Calculated properties

Formula; Symmetry; expt.; Theory; Bulk modulus [GPa]
ScMgAu2Ga2; P-3m1; -; r2SCAN; 92
TmFe2Ge2; I4/mmm; -; r2SCAN; 117
Sc3ZrBi2; P-4m2; -; r2SCAN; 75
ZrCu; P21/m; ZrCu (amorphous): bulk modulus 101.2 GPa; r2SCAN; 125
tetragonal Ca1 Ru4 Sn6; I4̄2m, tetragonal; -; r2SCAN; 121
orthorhombic Cr1 Ir3; Pmmn, orthorhombic; -; r2SCAN; 297
Sc4HfP5; Immm; -; r2SCAN; 112
Li2O2; P-62m; Li2O2 (P63/mmc): bulk modulus 94.77 GPa (powder, synchrotron XRD in a diamond anvil cell to 57 GPa); r2SCAN; 82
orthorhombic Al1 Fe2; Cmcm, orthorhombic; -; r2SCAN; 145
tetragonal Au2 Cu2 Mg2 Sc1 Zr1; P4̄m2, tetragonal; -; r2SCAN; 106
Hf2MoIn; P4/mmm; -; r2SCAN; 132
orthorhombic Pd5 Sn1; Cmmm, orthorhombic; -; r2SCAN; 172
hexagonal Ba3 Fe2 O9 Ti1; P6₃mc, hexagonal; -; r²SCAN+U; 133
TlIO3; R3m; -; r2SCAN; 28
Ba2Fe3O8; P-1; -; r²SCAN+U; 91
triclinic Pt2 S6 V1; P1̄, triclinic; -; r²SCAN+rVV10; 44
Cs2AgNbSe4; Fddd; -; r²SCAN+rVV10; 18
triclinic Ni2 O24 P6 V3 W1; P1, triclinic; -; r²SCAN+U; 146
orthorhombic Ga1 Mn1 Nb1; Imma, orthorhombic; -; r2SCAN; 142
Y3ZnAl3Si2; P-62m; -; r2SCAN; 89
Zr4Co2In4Sn; P2/m; -; r2SCAN; 101
orthorhombic BeSiN₂; -; -; r2SCAN; 236
Sr5Pt2In; I4/mcm; -; r2SCAN; 34
Ca2Ir3Ga5; Ibam; -; r2SCAN; 120